Simulation summary

Formula; Symmetry; System; expt.; Method; Calculated E_g [eV]
ScO₂ (scandium oxide); C2/m; -; -; DFT-HSE06; 5.31
NaBC; P6₃/mmc; -; -; DFT-HSE06; 1.81
K₂AgSb (potassium silver antimonide); Cmcm; -; -; DFT-HSE06; 1.69
Cs₂SiSe₄; C2/m; -; -; DD-RSH-CAM with spin-orbit coupling; 3.84
intermetallic Li₄SrGa; Pmma; -; -; DFT-r2SCAN; 0.00
KNaSO4; P3m1; -; -; r2SCAN+rVV10; 6.05
TaSbO4; Pnna; -; TaSbO4 (Pna21): band gap 3.7 eV (powder, diffuse reflectance); HSE06+D3; 4.14
α-quartz GeO2; P3121; -; band gap 6.6 eV (hexagonal, quartz type); DFT-HSE06; 5.47
SrIn₂P₂ (strontium indium phosphide); P6₃/mmc; -; -; DFT-HSE06; 0.97
LiPtGe (lithium platinum germanide); Pnma; -; -; r2SCAN+rVV10; 0.00
Sr₃Ge₂O₇; I4/mmm; -; -; DFT-HSE06; 3.42
Na₄Sc₃InSi₈O₂₄; P2; -; -; DFT-r2SCAN; 5.53
CuHg₂AlS₄ (copper mercury aluminum sulfide); I-4; -; -; HSEsol; 1.38
Zr₂Se₃S₃; Pm; -; -; r2SCAN+rVV10; 0.80
InGa₂N₃ (indium gallium nitride); Cmc2₁; -; -; G0W0 with spin-orbit coupling; 2.28
In2TiO5; Pnma; no spin; -; DFT-r2SCAN; 2.75